{"formula": "orthorhombic barium silicide", "sg": "No. 62", "case": "+2.4% biaxial strain parallel to (100)", "experimental value": "unstrained BaSi2 (Pnma): band gap 1.24 eV (diffuse reflectance)", "xc": "GW (G₀W₀@r2SCAN)", "calculated VBM–CBM gap [eV]": 1.5}
{"formula": "rhombohedral AlIn₂TiO₆", "sg": "No. 146", "case": "+2% biaxial strain parallel to (0001)", "xc": "r2SCAN+SOC", "calculated VBM–CBM gap [eV]": 0.0}
{"formula": "rhombohedral Fe₃MnSi₄", "sg": "No. 146", "xc": "v2-sregTM", "calculated VBM–CBM gap [eV]": 0.0}
{"formula": "Sr2YBiO2Te3", "sg": "Cm", "xc": "TASK", "calculated VBM–CBM gap [eV]": 2.8}
{"formula": "tetragonal LiCu₂Au", "sg": "No. 119", "xc": "N12-SX", "calculated VBM–CBM gap [eV]": 0.0}
{"formula": "YAgSe2", "sg": "P-421m", "xc": "DFT-LDA", "calculated VBM–CBM gap [eV]": 0.9}
{"formula": "BaGd2S3", "sg": "C2/m", "xc": "HSE", "calculated VBM–CBM gap [eV]": 0.0}
{"formula": "hexagonal hafnium(IV) telluride", "sg": "No. 186", "case": "+1.6% biaxial strain parallel to (0001)", "xc": "HSE12", "calculated VBM–CBM gap [eV]": 0.5}
{"formula": "SiSe2", "sg": "Pa-3", "experimental value": "SiSe2 (phase not stated): band gap 2.4 eV", "xc": "rev-vdW-DF2", "calculated VBM–CBM gap [eV]": 0.0}
{"formula": "hexagonal CaBaNH", "sg": "No. 186", "case": "+2.4% uniaxial strain parallel to [0001]", "xc": "vdW-DF-cx", "calculated VBM–CBM gap [eV]": 1.8}
{"formula": "YScIn2N4", "sg": "R3m", "case": "+2% biaxial strain in the (0001) plane", "xc": "GGA-PBEsol", "calculated VBM–CBM gap [eV]": 1.1}
{"formula": "tetragonal Cu₂BaO₂", "sg": "No. 141", "case": "+3% (110) biaxial strain, out-of-plane dimension fixed", "xc": "HSE", "calculated VBM–CBM gap [eV]": 2.9}
{"formula": "Al6N5As", "sg": "R3", "xc": "r²SCAN", "calculated VBM–CBM gap [eV]": 2.7}
{"formula": "Ge2SeTe", "sg": "Cm", "xc": "r²SCAN", "calculated VBM–CBM gap [eV]": 0.6}
{"formula": "monoclinic ordered Sr₀.₅Ca₀.₅S₂", "sg": "No. 12", "xc": "evGW0@PBEsol", "calculated VBM–CBM gap [eV]": 2.3}
{"formula": "trigonal CaBa₂Te₃", "sg": "No. 164", "xc": "TASK", "calculated VBM–CBM gap [eV]": 2.8}
{"formula": "monoclinic Zn₂HgCdTe₄", "sg": "No. 6", "case": "+1.2% biaxial strain parallel to (001)", "xc": "TASK", "calculated VBM–CBM gap [eV]": 1.2}
{"formula": "trigonal CrW₂Se₄Te₂", "sg": "No. 156", "xc": "GW (G₀W₀@r2SCAN)", "calculated VBM–CBM gap [eV]": 0.9}
{"formula": "tetragonal CuGeOS", "sg": "No. 129", "xc": "r2SCAN+rVV10", "calculated VBM–CBM gap [eV]": 0.0}
{"formula": "monoclinic FeCaOTe", "sg": "No. 11", "case": "+2% (001) biaxial strain, out-of-plane dimension fixed", "xc": "r²SCAN", "calculated VBM–CBM gap [eV]": 1.4}
{"formula": "tetragonal Co₆FeMn", "sg": "No. 139", "xc": "HSE", "calculated VBM–CBM gap [eV]": 0.0}
{"formula": "Sc2InSe", "sg": "R-3m", "case": "+3% uniaxial strain along [11-20], other dimensions held", "xc": "GGA-PBEsol", "calculated VBM–CBM gap [eV]": 0.0}
{"formula": "SrZnIn3", "sg": "I4mm", "xc": "HSEsol", "calculated VBM–CBM gap [eV]": 0.0}
{"formula": "UPSe", "sg": "P4/nmm", "case": "+0.8% uniaxial strain along [001]", "xc": "HSE", "calculated VBM–CBM gap [eV]": 0.0}